Computed values

Task: estimate the DFT-PBEsol result for ordered Al0.75In0.25N (Pm-3m, no. 221).
Answer: Debye temperature (elastic) 860.4 K

Q: What does DFT-PBEsol give for Cu2ZnAl2 (Pmmn, no. 59)?
A: The Debye temperature (elastic) is 414.2 K.

Task: estimate the DFT-PBEsol result for Sr2Cu (Pnma, no. 62).
Answer: Debye temperature (elastic) 170.0 K

Q: What does DFT-r2SCAN give for Ag2SbTe2Se (Cmc2_1, no. 36)?
A: The Debye temperature (elastic) is 84.37 K.

Task: estimate the Stillinger-Weber (force field) result for Zn2TeSe (Pmc21).
Answer: Debye temperature (elastic) 272.4 K

Q: What does DFT-PBEsol give for Sr2Ni3 (Cmce, no. 64)?
A: The Debye temperature (elastic) is 269.1 K.

Q: What does EAM (force field) give for Pt4NiAl4Co (Amm2) (remark: doubtful: it relaxed to a cell whose proportions differ from the given one's by over 8%)?
A: The Debye temperature (elastic) is 305.8 K.

Task: estimate the PET-MAD-S 1.6 (machine-learned potential) result for CaAuMgZnGa (C2, no. 5).
Answer: Debye temperature (elastic) 210.1 K

Q: What does DFT-PBEsol give for TiCo (Cmcm, no. 63)?
A: The Debye temperature (elastic) is 443.9 K.
As measured, TiCo (Pm-3m) has a Debye temperature of 400 K (from elastic constants, quoted from Siethoff).

Q: What does PET-OMat-S (machine-learned potential) give for CoPd7Pt (Imm2, no. 44)?
A: The Debye temperature (elastic) is 286.0 K.

Q: What does DFT-r2SCAN give for Rb2PdBrCl2I (Amm2, no. 38)?
A: The Debye temperature (elastic) is 139.1 K.

Q: What does EAM (force field) give for Co6Pd2Ni (C2/m)?
A: The Debye temperature (elastic) is 353.3 K.

Task: estimate the DFT-r2SCAN result for Ir2Rh3Pt2 (C2/m).
Answer: Debye temperature (elastic) 404.4 K

Task: estimate the DFT-PBEsol result for YRh2Sn (I4/mmm, no. 139).
Answer: Debye temperature (elastic) 307.1 K

Q: What does MACE-MPA-0 (machine-learned potential) give for NaLiPdZnO4 (P2/m, no. 10)?
A: The Debye temperature (elastic) is 411.8 K.

Q: What does DFT-PBEsol give for SrAuP (Immm)?
A: The Debye temperature (elastic) is 265.4 K.